Computed values

NaAlSiSe4 [#82]
functional: DFT-r2SCAN
hole self-trapping energy: 0.26 eV
hole polaron level depth (ε_pol − E_VBM): 0.90 eV

V3Te2Br4 [#164]
functional: r2SCAN+rVV10
formation energy from the elements: -0.99 eV atom⁻¹

GdFeSc30Te16Se32 [#42]
functional: r2SCAN+rVV10
cell volume per atom: 26.6 A^3/atom

GaB4As5 [#119], (001) surface plane
functional: r2SCAN+rVV10
remark: may be polar
surface energy per unit area: 1.33 J/m^2

Mg4IrGeB2 [#140]
functional: DFT-r2SCAN
density ρ: 5.43 g/cm³
energy above the convex hull of competing phases: 164 meV atom⁻¹
cohesion energy: 3.98 eV atom⁻¹
DOS(EF): 0.20 per eV per atom

TaZnGa2 [#65], (110) surface plane
functional: DFT-r2SCAN
electron work function: 4.33 eV

Zr5Si2C2N6 [R-3m]
functional: DFT-r2SCAN
density ρ: 5.95 g/cm³
energy above the convex hull of competing phases: 103 meV atom⁻¹
cohesion energy: 6.86 eV atom⁻¹
DOS(EF): 0.10 per eV per atom

Li2PbGeS3 [#160]
functional: DD-RSH-CAM with spin-orbit coupling
computed bandgap energy: 1.48 eV

ZnRh4O8 [Imm2]
functional: DFT-HSE06
formation energy from the elements: -0.90 eV atom⁻¹

CsLa4Ta5W3O28 [P1]
functional: DFT-r2SCAN
density ρ: 5.91 g/cm³
energy above the convex hull of competing phases: 136 meV atom⁻¹
cohesion energy: 6.89 eV atom⁻¹

Nb5WOs2 [#152], (10-13) surface plane
functional: DFT-r2SCAN
surface energy per unit area: 3.10 J/m^2

Tl2HfO3 [#62]
functional: DFT-r2SCAN
formation energy from the elements: -2.18 eV atom⁻¹

Li4Be3V3O12Cl [#218]
functional: r2SCAN+U
magnetic moment: 0.00 μB per atom

Ta3MoC4 [Pm-3m]
functional: DFT-r2SCAN
cell volume per atom: 10.9 A^3/atom

NiB36N36 [#12], (001) surface plane, no spin
functional: r2SCAN+rVV10
ionisation energy: 4.28 eV

Ti13Ta3N16 [#221]
functional: DFT-r2SCAN
G-modulus: 188 GPa
modulus of elasticity: 468 GPa

Ca3La2Ni7 [R3m]
functional: r2SCAN+rVV10
elongation of the Wulff shape: 1
particle flatness (Wulff model): 2.48
largest {hkl} Wulff area fraction: 51 %
weighted surface energy of the Wulff shape: 0.85 J/m^2
E_f of a 5 nm nanoparticle: 0.020 eV atom⁻¹
degree of sphericity of the equilibrium crystal habit: 0.81

Cs2NaYBr6 [#166], (10-14) surface plane
functional: DFT-r2SCAN
surface energy per unit area: 0.17 J/m^2

Cs4Nb20S41 [#156]
functional: r2SCAN+rVV10
density ρ: 4.08 g/cm³
energy above the convex hull of competing phases: 5 meV atom⁻¹
cohesion energy: 5.39 eV atom⁻¹
DOS(EF): 0.25 per eV per atom

Ti3ON3 [Pm-3m]
functional: r2SCAN+rVV10
remark: the magnetic order is undecided
magnetic moment: 0.00 μB per atom

RaLa2SnOS [#129]
functional: r2SCAN+rVV10
density ρ: 6.28 g/cm³
energy above the convex hull of competing phases: 28 meV atom⁻¹
cohesion energy: 5.43 eV atom⁻¹
DOS(EF): 0.16 per eV per atom

InTe [#187]
functional: DFT-HSE06
computed bandgap energy: 1.02 eV
experiment: InTe (tetragonal TlSe-type, I4/mcm): band gap = 0.4 eV (77 K, scanning tunnelling spectroscopy)

Cu(HSO4)2 [#14]
functional: r2SCAN+U+rVV10
bulk modulus K: 35 GPa

Ti4NiCd4 [#139], (001) surface plane
functional: DFT-r2SCAN
O adsorption energy (r2SCAN): 0.67 eV